DFT-PBEsol run on Cd5ZnS5Se [P2, #3] finished: longitudinal sound speed in the polycrystalline material = 4.203 km s⁻¹, speed of sound (shear waves, polycrystal) = 1.961 km s⁻¹, Debye temperature (elastic) = 227.3 K
HISS run on CeY3Rh4P4 (cerium yttrium rhodium phosphide) [C2, #5] finished: DOS within ~0.4 eV of E_F = 0.393 states/eV per atom
r²SCAN+rVV10 run on NbNiGe [Pnma], (010) surface, 5.6 Å film finished: DOS within ~0.2 eV of E_F = 0.724 states/eV per atom
DFT-r2SCAN run on intermetallic TaMoCo3Al7 [P1, #1] finished: DOS within ~0.4 eV of E_F = 0.666 states/eV per atom
optPBE-vdW run on intermetallic MoFePtNi, slab model of the (100) surface, ca. 7 Å thick, outermost iron exchanged for ruthenium (remark: doubtful) finished: work function = 5.00 eV
HISS run on ScAsSe [Pnma, #62] finished: computed band-gap energy = 0.60 eV
PBEsol+DMFT run on ilmenite nickel titanium oxide, copper atom occupying a nickel lattice site, 25% Cu-doped (remark: not the ground state) finished: largest lasting magnetic moment of any d shell in the paramagnetic regime = 1.844 μ_B, maximum equal-time d-shell moment = 1.891 μ_B
DFT-HSE06 run on intermetallic RhAu4, slab model of the (101) surface, approximately 10 Å thick, {531} in cubic notation, with copper replacing the outermost gold finished: work function = 4.99 eV
DFT-r2SCAN run on iron digermanide (FeGe2) [I4/mcm, #140], rhenium atom occupying a germanium lattice site, 1 in every 16 substituted finished: substitution energy = 1.24 eV
HISS run on NaMg2InSe4 [I-42m], (100) surface, 12.5 Å film finished: computed band-gap energy = 2.46 eV
DFT-HSE06 run on intermetallic Ta8Ru (110) [I4/mmm, #139], film thickness 20.7 Å finished: DOS within ~0.2 eV of E_F = 0.719 states/eV per atom
DFT-r2SCAN run on KMg4Sb3 [P4/mmm], Cu substituting for Mg, 1 in 16 finished: cell parameter a = 4.665 Å, lattice parameter c = 11.05 Å, doped-site bond distance d_avg, averaged over the 9 nearest neighbours = 3.071 Å, relative change in volume per atom = -2.143 %
r²SCAN+SOC run on A15 Mo3Ge [Pm-3n, #223], hafnium atom occupying a molybdenum lattice site, 1 in every 24 substituted finished: DOS within ~0.4 eV of E_F = 0.472 states/eV per atom
rVV10 run on 1T-tantalum(IV) sulfide, copper atom occupying a tantalum lattice site, 1 in every 9 substituted finished: DOS within ~0.4 eV of E_F = 0.392 states/eV per atom
WC run on MnRh5Se8 (manganese rhodium selenide) [I-4m2, #119], phosphorus atom occupying a selenium lattice site (next to 4 Rh), 1 in every 16 substituted finished: DOS within ~0.4 eV of E_F = 0.490 states/eV per atom, spin polarisation of the electronic states near the Fermi level = 3.42 %, total spin magnetic moment of the cell = 6.931 μ_B, maximum atom-resolved spin moment = 3.553 μ_B
r²SCAN+rVV10 run on MgPb3Sn2S6 (magnesium lead tin sulfide) [P3m1, #156], chlorine atom occupying a sulfur lattice site (site 6 of 6), 1 in every 18 substituted (remark: doubtful: it includes the strain energy of another functional's geometry) finished: substitution energy = -0.11 eV
DFT-r2SCAN run on intermetallic Rh4CoAl5 (110) [P4/mmm, #123], film thickness 8.3 Å finished: total magnetic moment per atom = 0.04 μ_B/atom
DFT-r2SCAN run on W2Ta2Zr3HfSi4 [Pm, #6] finished: ΔH_f = -0.76 eV atom⁻¹
HSE12 run on VNbCSn (11-20) [P-6m2, #187], film thickness 6.3 Å (remark: doubtful: it includes the strain energy of another functional's geometry) finished: surface energy per unit area = 2.08 J/m2
DFT-r2SCAN run on Pb4CdS5 (lead cadmium sulfide) [Immm, #71], (100) surface plane, film thickness 4.1 Å finished: film thickness measured between the outermost atomic centers = 2.916 Å, shortest interatomic distance = 2.452 Å
DD-PBE0 run on cubic magnesium dioxide finished: computed widest gap in the density of states around E_F = 8.395 eV, computed energy separation between the highest filled and lowest empty states = 8.395 eV [experimental value: MgO2 (Pa-3): optical gap = 4.41 eV (nanostructure, UV-Vis absorption)]
DFT-r2SCAN run on Zn4CdSSe4 (100) [I-4m2, #119], film thickness 8.0 Å finished: conduction band minimum below the vacuum level = 3.75 eV
DFT-PBEsol run on intermetallic TiFeCoIn [F-43m, #216] finished: computed band-gap energy = 0.00 eV
DFT-PBEsol run on TaRuB (tantalum ruthenium boride) [Pmma, #51] finished: DOS within ~0.4 eV of E_F = 0.507 states/eV per atom